NiTa₃ (space group No. 223) was studied in MACE-MPA-0 (machine-learned potential) (remark: without LO-TO splitting), where its highest optical phonon frequency at Γ equals 117 cm^-1.

Within DFT-PBEsol, Al₃VZr₂ (space group No. 166) (-2.4% strain applied along the [0001] axis) (remark: without LO-TO splitting) is found to have a highest optical phonon frequency at Γ of 467 cm^-1.

Within DFT (LDA), α-carbon monoxide (at 1 gigapascals) (remark: without LO-TO splitting) is found to have a highest optical phonon frequency at Γ of 2148 cm^-1. Measurements on CO (P213) at ambient pressure find a highest zone-centre phonon of 2139 cm⁻¹ (Raman scattering).

cobalt distannide (space group No. 140) (+1.5% strain applied along the [110] axis) was studied in DFT-HSE06 (remark: without LO-TO splitting), where its highest optical phonon frequency at Γ equals 234 cm^-1.

Within DFT-PBEsol, wurtzite BAs (space group P63mc) (remark: without LO-TO splitting) is found to have a highest optical phonon frequency at Γ of 701 cm^-1. In experiments on BAs (zinc blende, F-43m), the highest zone-centre phonon is 698 cm⁻¹ (single crystal, 294 K, Raman spectroscopy).

Nb₂LuK₃O₈ (space group No. 164) was studied in DFT-PBEsol (remark: without LO-TO splitting), where its highest optical phonon frequency at Γ equals 885 cm^-1.

MnCd₂I₅Cl (space group No. 8) (uniaxial strain ∥ [100]: +3%, transverse dimensions constant) was studied in r2SCAN+rVV10 (remark: without LO-TO splitting), where its highest optical phonon frequency at Γ equals 190 cm^-1.

Ni5SiAs (space group P4/mmm) was studied in SevenNet-l3i5 (machine-learned potential) (remark: without LO-TO splitting), where its highest optical phonon frequency at Γ equals 292 cm^-1.

Ga₄NP₂Sb (space group No. 156) was studied in DFT-r2SCAN (remark: without LO-TO splitting), where its highest optical phonon frequency at Γ equals 601 cm^-1.

Ni₂Mo (space group No. 191) was studied in BEEF-vdW (remark: without LO-TO splitting), where its highest optical phonon frequency at Γ equals 301 cm^-1.

AlGa₃P₃Sb (space group No. 160) was studied in DFT-r2SCAN (remark: without LO-TO splitting), where its highest optical phonon frequency at Γ equals 448 cm^-1.

Within DFT-HSE06, Cu3Au-type Cu₃Pt (uniaxial strain ∥ [110]: +3%, transverse dimensions constant) (remark: without LO-TO splitting) is found to have a highest optical phonon frequency at Γ of 213 cm^-1.

KRbMg2P2 (space group P4mm) was studied in DFT-r2SCAN (remark: without LO-TO splitting), where its highest optical phonon frequency at Γ equals 345 cm^-1.

Within DFT-r2SCAN, Tl2ZrCl4IBr (space group Cm) (+1.5% biaxial strain in the (001) plane) (remark: without LO-TO splitting) is found to have a highest optical phonon frequency at Γ of 304 cm^-1.

Within DFT-PBEsol, CaBa₂Na₃P₂Sb (space group No. 38) (remark: without LO-TO splitting) is found to have a highest optical phonon frequency at Γ of 219 cm^-1.

SrO₃ (space group No. 41) (at 10 gigapascals) was studied in DFT-PBEsol (remark: without LO-TO splitting), where its highest optical phonon frequency at Γ equals 943 cm^-1.

Within DFT-PBEsol, RuSc₄ (space group No. 87) (remark: without LO-TO splitting) is found to have a highest optical phonon frequency at Γ of 265 cm^-1.

Ru₂MoW (space group No. 65) was studied in PET-OMAD-S (machine-learned potential) (remark: without LO-TO splitting), where its highest optical phonon frequency at Γ equals 228 cm^-1.

Au3PS4 (space group Pmn21) was studied in DFT-HSE06 (remark: without LO-TO splitting), where its highest optical phonon frequency at Γ equals 560 cm^-1.

Within r2SCAN+rVV10, Sn₃S₄Te₂ (space group No. 156) (remark: without LO-TO splitting) is found to have a highest optical phonon frequency at Γ of 325 cm^-1.

PbCaSeO₆ (space group No. 149) was studied in HISS+SOC (remark: without LO-TO splitting), where its highest optical phonon frequency at Γ equals 743 cm^-1.

Within DFT-r2SCAN, KCa2InCl6 (space group R3) (on the lattice of KCa2InBr6) (remark: without LO-TO splitting) is found to have a highest optical phonon frequency at Γ of 226 cm^-1.

PtSn₂S₃Se₃ (space group No. 8) (under biaxial strain of +2% in the (001) plane, other dimensions fixed) was studied in rVV10 (remark: without LO-TO splitting), where its highest optical phonon frequency at Γ equals 291 cm^-1.

InZnRh₂ (space group No. 123) was studied in DFT-PBEsol (remark: without LO-TO splitting), where its highest optical phonon frequency at Γ equals 212 cm^-1.

Within DFT-HSE06, In₅Ti₃ (space group No. 47) (remark: without LO-TO splitting) is found to have a highest optical phonon frequency at Γ of 276 cm^-1.

Within DFT-PBEsol, Mo₃V (space group No. 225) (remark: without LO-TO splitting) is found to have a highest optical phonon frequency at Γ of 280 cm^-1.

Within rev-vdW-DF2, Te₂Se (space group No. 160) (+1.2% biaxial strain parallel to (0001)) (remark: without LO-TO splitting) is found to have a highest optical phonon frequency at Γ of 188 cm^-1.

Al₄InP₃As₂ (space group No. 44) (-2.4% biaxial strain parallel to (001)) was studied in DFT-PBEsol (remark: without LO-TO splitting), where its highest optical phonon frequency at Γ equals 454 cm^-1.

Within DFT-PBEsol, Sr2HfS4 (space group Pbam) (+1% uniaxial strain along [010]) (remark: without LO-TO splitting) is found to have a highest optical phonon frequency at Γ of 330 cm^-1.

Within DFT (LDA), fluorite-type CoSi2 (space group Fm-3m) (remark: without LO-TO splitting) is found to have a highest optical phonon frequency at Γ of 348 cm^-1.

InKO₂ (space group No. 194) (+1% biaxial strain parallel to (112̄0)) was studied in r2SCAN+D4 (remark: without LO-TO splitting), where its highest optical phonon frequency at Γ equals 513 cm^-1.

Within DFT-PBEsol, K₂Cs₂OCl₂ (space group No. 139) (remark: without LO-TO splitting) is found to have a highest optical phonon frequency at Γ of 272 cm^-1.